Simulation summary

| formula | space group | case | expt. | method | remark | result |
|---|---|---|---|---|---|---|
| YRuAl2 | Cmcm | - | - | HSE06 | - | density of states within about 0.2 eV of the Fermi level 0.553 states/eV per atom |
| HgHfCl6 | R-3 | +1.5% uniaxial strain along [0001] | - | r²SCAN | - | mean transverse strain -0.504 % |
| O6 Pb1 Sn1 Sr2 | P21/c | under 8 GPa pressure | - | r²SCAN+rVV10 | - | volume 13 Å³/atom |
| La1 Nb1 O4 | I41/amd | - | - | PBEsol | - | lowest optical phonon at the zone centre (negative if imaginary) 77.02 cm⁻¹; mean lattice thermal conductivity at 300 K 5.383 W/(m K); lattice thermal conductivity across the c axis at 300 K 4.827 W/(m K); lattice thermal conductivity along the c axis at 300 K 6.497 W/(m K); mean lattice thermal conductivity at 300 K with a single isotope of each element 5.386 W/(m K) |
| Cd1 Hg4 S8 Zn3 | P3m1 | - | - | Stillinger-Weber (force field) | - | volume 23 Å³/atom |
| T-YNbO4 | - | [001] axis strained uniaxially by -1.5% | unstrained YNbO4 (monoclinic fergusonite, C2/c): band gap = 4.55 eV (powder, UV-vis diffuse reflectance) | BLYP | - | calculated band gap 3.8 eV |
| Mo1 V1 | Cmmm | - | - | r²SCAN | - | density of states within about 0.4 eV of the Fermi level 0.901 states/eV per atom |
| At3 In1 | C2/m | - | - | LDA | - | formation energy -0.5 eV/atom |
| Ti2NbPt | Fm-3m | - | - | SevenNet-0 (machine-learned potential) | without LO-TO splitting | highest zone-center phonon 161 cm-1 |
| Ir1 Nb3 Ru2 | P4/mmm | - | - | r²SCAN | without LO-TO splitting | highest zone-center phonon 233 cm-1 |
| Ag1 Cu2 Ni2 Pd1 | Cmmm | - | - | HSE06 | doubtful | lowest optical phonon at the zone centre (negative if imaginary) -54.22 cm⁻¹ |
| Mo1 N1 Nb1 | Pmn21 | - | - | HSE06 | - | volume 13 Å³/atom |
| Cd1 Cu1 Zn2 | P4/mmm | in the AgCuZn2 lattice | - | SCAN | doubtful | mean Fermi velocity 14.98 10⁵ m/s |
| Mg1 O1 | P3m1 | shear strain of +3.6% between the [1-100] and [11-20] directions | unstrained Mg1 O1 (Fm-3m): band gap = 7.83 eV | HSE06 | - | calculated band gap 5.2 eV |
| Ga1 N1 | Cmc21 | - | Ga1 N1 (hexagonal, P63mc): bulk modulus = 188 GPa | r²SCAN | - | bulk modulus 195 GPa |
| AgAuCuNbTe4 | P222 | - | - | HISS | - | calculated smallest direct gap 2.047 eV; hole mass (harmonic mean over directions) 0.438 m_e |
| C1 La1 O1 | C2/m | - | - | r²SCAN | - | lattice constant a 7.087 Å; lattice constant b 4.003 Å; lattice constant c 7.351 Å; density 5.341 g/cm³; mean distance to the nearest neighbour 2.018 Å; mean distance from O to its 4 nearest neighbours 2.418 Å |
| K2AuCuSe2 | C2/m | - | - | DD-r²SCANH | - | calculated smallest direct gap 3.015 eV |
| Hg1 Mg1 Se4 Zn2 | P-4m2 | - | - | HISS | - | elastic Debye temperature 233.9 K |
| Al1 Mn1 | Pm-3m | -0.8% (110) biaxial strain | - | PBEsol | - | lowest optical phonon at the zone centre (negative if imaginary) 343.4 cm⁻¹ |
| Cl6 Sb1 Tl1 | C2/m | - | - | r²SCAN | - | volume 32 Å³/atom |
| Ca4 Cd1 S6 Sr1 | C2/m | in the SrCa4CdSe6 lattice | - | HSE06 | - | lowest optical phonon at the zone centre (negative if imaginary) -40.71 cm⁻¹ |
| Cu5 Ta1 | P-62m | - | - | N12 | - | formation energy 0.1 eV/atom |
| β-Ga2O3 | C2/m | - | smallest direct gap = 4.9 eV (β, ARPES) | mBJ | - | calculated smallest direct gap 4.553 eV |
| Al1 Ge1 N2 Ti4 | P-6m2 | - | - | SOGGA11 | - | density of states within about 0.2 eV of the Fermi level 0.506 states/eV per atom |
| B2 Co1 Fe3 | Fmm2 | - | - | WC | - | magnetic moment 1.1 μB/atom |
| Cu1 La1 Ni1 P2 | I-4m2 | - | - | r²SCAN-L | - | formation energy -0.9 eV/atom |
| Ga1 Nb1 O4 | I-4 | - | - | HSE06+BSE | - | binding energy of the lowest direct exciton 2.524 eV; energy of the lowest bright exciton 4.295 eV; refractive index at 589 nm with excitons 1.678 |
| Pb4 S3 Se2 Sn1 | Imm2 | -2% (100) biaxial strain | - | LDA | - | energy relative to the unstrained cell 7.942 meV/atom; mean in-plane stress, positive in tension -2.505 GPa |
| CaSnAs2 | I-42d | - | - | HSE06 | - | volume 30 Å³/atom |
| TiMoCo2 | Cmmm | - | - | PBEsol | - | formation energy -0.1 eV/atom |
| MnP-type NiSi | - | +4.5% biaxial (001) strain at constant perpendicular cell length | - | r²SCAN | - | density of states within about 0.2 eV of the Fermi level 0.258 states/eV per atom; energy relative to the unstrained cell 58.26 meV/atom; mean in-plane stress, positive in tension 15.60 GPa |